DFT-r2SCAN run on Cs2NaYBr6 (Fm-3m), on the lattice of Cs2NaYCl6 (remark: doubtful) finished: hole mass (harmonic mean over directions) = 1.093 m_e
PBE+SOC run on rocksalt strontium monosulfide, [001]–[110] shear strain: +3% finished: hole mass (harmonic mean over directions) = 0.572 m_e
GLLB-SC run on c-boron nitride, (001)-plane biaxial strain: +2%, cell clamped out of plane finished: hole mass (harmonic mean over directions) = 0.548 m_e
DFT-r2SCAN run on Li3Sb (Fm-3m), -0.8% biaxial strain in the (001) plane finished: hole mass (harmonic mean over directions) = 0.297 m_e, energy relative to the unstrained cell = 0.527 meV/atom, mean in-plane stress, positive in tension = -0.453 GPa
DFT-PBEsol run on rocksalt sodium iodide, at p = 0.5 GPa finished: hole mass (harmonic mean over directions) = 0.707 m_e, shear modulus (Hill average) = 10.14 GPa, Young's modulus (Hill average) = 26.01 GPa, elastic constant C11 = 42.88 GPa, elastic constant C12 = 8.52 GPa [experiment: NaI (Fm-3m) at ambient pressure: shear modulus = 8.4 GPa, Young's modulus = 22 GPa, C11 = 30.25 GPa, C12 = 9.12 GPa (single crystal, 300 K)]
GLLB-SC run on InGaN2 (P3m1), +1.2% biaxial strain in the (0001) plane finished: hole mass (harmonic mean over directions) = 0.276 m_e
DFT-PBE run on sulvanite copper niobium selenide finished: hole mass (harmonic mean over directions) = 0.661 m_e
revTPSS run on InAl2P2As (I-4m2) finished: hole mass (harmonic mean over directions) = 0.260 m_e
GLLB-SC run on ordered CdS0.5Se0.5 (P-4m2), under uniaxial strain of +2% in the [001] direction, other dimensions fixed finished: hole mass (harmonic mean over directions) = 0.314 m_e
DFT (LDA) run on LaYO3 (lanthanum yttriate) (P3m1), at p = 1.5 GPa (remark: doubtful) finished: hole mass (harmonic mean over directions) = 1.116 m_e
DFT-PBEsol run on BeAl2C2 (P-3m1) finished: hole mass (harmonic mean over directions) = 0.511 m_e
rSCAN run on Na2HCl (P4/mmm) finished: hole mass (harmonic mean over directions) = 1.385 m_e
DFT-PBEsol run on rutile GeO2 (P42/mnm) finished: hole mass (harmonic mean over directions) = 1.270 m_e, shear modulus (Hill average) = 131.1 GPa, Young's modulus (Hill average) = 330.2 GPa, elastic constant C11 = 289.3 GPa, elastic constant C12 = 172.1 GPa [experiment: shear modulus = 150 GPa (tetragonal, isotropic average), Young's modulus = 378 GPa (tetragonal, isotropic average), C11 = 337.2 GPa (single crystal, ultrasonics), C12 = 188.2 GPa (rutile structure, 298 K)]
PBE+D3(BJ) run on H2CdO2 (P-3m1), -1.6% biaxial strain in the (0001) plane finished: hole mass (harmonic mean over directions) = 1.155 m_e, shear modulus (Hill average) = 23.02 GPa, Young's modulus (Hill average) = 60.08 GPa, elastic constant C11 = 112.4 GPa, elastic constant C12 = 58.45 GPa
DFT-PBEsol run on ordered LiI0.75Br0.25 (Pm-3m) finished: hole mass (harmonic mean over directions) = 0.815 m_e, shear modulus (Hill average) = 15.51 GPa, Young's modulus (Hill average) = 38.17 GPa, highest zone-centre vibration of the computed cell = 209.7 cm⁻¹, Poisson's ratio (Hill average) = 0.231, longitudinal speed of sound in a polycrystal = 3.266 km/s
AM05 run on half-Heusler HfPtGe, under uniaxial strain of +2.4% in the [001] direction, other dimensions fixed finished: hole mass (harmonic mean over directions) = 0.300 m_e
GLLB-SC run on MgZn2S2Se (I-4m2) finished: hole mass (harmonic mean over directions) = 0.504 m_e
GLLB-SC run on ZnSe (zinc monoselenide), at p = 1 GPa finished: hole mass (harmonic mean over directions) = 0.274 m_e [experiment: ZnSe (F-43m) at ambient pressure: hole mass = 0.6 m_e (density-of-states)]
DFT-r2SCAN run on Al4P3N (R3m) finished: hole mass (harmonic mean over directions) = 0.409 m_e
DFT-PBE run on defect chalcopyrite mercury gallium telluride finished: hole mass (harmonic mean over directions) = 0.158 m_e
DFT-PBE run on CaZn2As2 (P-3m1), at 4 GPa finished: hole mass (harmonic mean over directions) = 0.156 m_e
DFT-r2SCAN run on cubic ceric oxide, (001) plane strained biaxially by -0.75% (remark: doubtful) finished: hole mass (harmonic mean over directions) = 1.387 m_e
DFT (LDA) run on zinc-blende ZnS (F-43m) finished: hole mass (harmonic mean over directions) = 0.350 m_e [experiment: hole mass = 0.59 m_e (zincblende, 300 K)]
DFT-PBEsol run on ZnTe (zinc telluride) finished: hole mass (harmonic mean over directions) = 0.185 m_e [experiment: hole mass = 0.6 m_e (zinc blende, single value)]
LDA (VWN) run on LiBaAs (P-6m2), at 1 GPa finished: hole mass (harmonic mean over directions) = 0.132 m_e
RPBE run on CaF2 (calcium difluoride) (Fm-3m), at p = 20 GPa finished: hole mass (harmonic mean over directions) = 1.830 m_e
DFT-PBEsol run on TiSiC2 (P3m1) finished: hole mass (harmonic mean over directions) = 0.326 m_e, shear modulus (Hill average) = 78.06 GPa, Young's modulus (Hill average) = 204.6 GPa, elastic constant C11 = 347.5 GPa, elastic constant C12 = 131.5 GPa
GLLB-SC run on BaCa2Sb2 (P-3m1) finished: hole mass (harmonic mean over directions) = 0.569 m_e
r2SCAN+D3(BJ) run on 2H-stannic sulfide (P-3m1), (0001) plane strained biaxially by -1% (remark: doubtful) finished: hole mass (harmonic mean over directions) = 1.596 m_e
DFT (LDA) run on InAl2N3 (I-4m2) (remark: doubtful) finished: hole mass (harmonic mean over directions) = 0.520 m_e
DFT-PBEsol run on AlN (aluminium nitride), at p = 4.5 GPa finished: hole mass (harmonic mean over directions) = 0.662 m_e, shear modulus (Hill average) = 119.5 GPa, Young's modulus (Hill average) = 303.5 GPa, elastic constant C11 = 398.4 GPa, elastic constant C12 = 155.9 GPa [experiment: AlN (P63mc) at ambient pressure: shear modulus = 127 GPa (typical polycrystalline ceramic, density 3.23 g/cm3), Young's modulus = 320 GPa (ceramic), C11 = 410 GPa, C12 = 149 GPa]
PBE+D4 run on AlAs (aluminium arsenide) finished: hole mass (harmonic mean over directions) = 0.241 m_e